DFT results

r2SCAN+rVV10 predicts that the (11-20) facet of lanthanum yttrium nitride LaY4N5 (#166) (5.3 Å film) has an E_vac − E_F of 2.7 eV.
PBE predicts that the (100) facet of intermetallic Fe2CoNi (#44) (4.9 Å film) has an E_vac − E_F of 4.3 eV.
r2SCAN predicts that the (110) facet of intermetallic RuRhAl2 (#123) (6.3 Å film) has an E_vac − E_F of 4.8 eV.
PBEsol gives the (100) surface of TaW (Cmmm) (8.0 Å film) an E_vac − E_F of 4.1 eV.
PBE predicts that a gallium-for-platinum substitution (next to 3 S and 3 Se) in a sheet of ordered PtSTe0.25Se0.75 (8.33% Ga) (remark: doubtful) has an E_vac − E_F of 6.1 eV.
rSCAN predicts that the (111) facet of NaTl-type LiCd (#227) (3.8 Å film) has an E_vac − E_F of 3.7 eV.
PBEsol predicts that the (001) facet of intermetallic Ni3Al4 (#12) (13.7 Å film) has an E_vac − E_F of 4.5 eV.
PBE gives the (11-20) facet of intermetallic BaNa9 (#187) (3.9 Å film) an E_vac − E_F of 2.7 eV.
PBEsol predicts that the (001) surface of LiFeO2 (I41/amd) (4.1 Å film) has an E_vac − E_F of 4.8 eV.
r2SCAN predicts that Pb substituting for Bi (site 2 of 2) in a sheet of Bi2InSbS2Te4 (1 in 4) has an E_vac − E_F of 5.6 eV.
PBEsol predicts that a slab model of the (001) surface of intermetallic Co2Pd (about 12 Å thick ({110} on the underlying cubic axes), with Fe for the outermost Co) has an E_vac − E_F of 4.0 eV.
r2SCAN predicts that the (11-20) facet of intermetallic NiAl6 (#166) (4.2 Å film) has an E_vac − E_F of 4.4 eV.
r2SCAN predicts that the (10-11) surface of NbCo6Ge6 (P6/mmm) (11.2 Å film) has an E_vac − E_F of 4.9 eV.
PBE gives the (101) facet of tetrataenite (NiFe) (8.2 Å film) an E_vac − E_F of 4.9 eV.
r2SCAN predicts that the (100) facet of lanthanum nickel germanide LaNi2Ge2 (#139) (6.2 Å film) has an E_vac − E_F of 3.8 eV.
r2SCAN+D3(BJ) predicts that the (11-20) facet of C40 MoSi2 (6.1 Å film) has an E_vac − E_F of 4.2 eV. In experiments on MoSi2 (I4/mmm), the work function is 4.73 eV.
LDA gives the (11-20) facet of calcium nitride Ca2N (#166) (3.6 Å film) (remark: doubtful) an E_vac − E_F of 2.2 eV. Experimentally, Ca2N (R-3m) has a work function of 2.6 eV (photoemission).
r2SCAN predicts that a 2D slab of zirconium tantalum selenide ZrTaSe4 has an E_vac − E_F of 5.0 eV.
LDA predicts that a 2D slab of C (#166) (2 layers) (remark: doubtful) has an E_vac − E_F of 4.5 eV. In experiments on C (graphene, P63/mmc), the work function is 4.6 eV (monolayer).
optB88-vdW predicts that the (010) facet of ordered Hf0.5Ti0.5Si2 (#38) (7.2 Å film) has an E_vac − E_F of 4.4 eV.
PBE predicts that the (001) facet of rock-salt YbS (#225) (11.3 Å film) has an E_vac − E_F of 2.6 eV.
LDA gives the (100) facet of orthorhombic NiGe (#62) (10.5 Å film) an E_vac − E_F of 4.9 eV.
PBEsol gives the (100) facet of titanium tantalum niobium nitride TiTa2Nb2N5 (#12) (6.9 Å film) an E_vac − E_F of 3.3 eV.
PBE predicts that a slab model of the (110) surface of K (about 11 Å thick, with Cs for the outermost K) has an E_vac − E_F of 2.2 eV.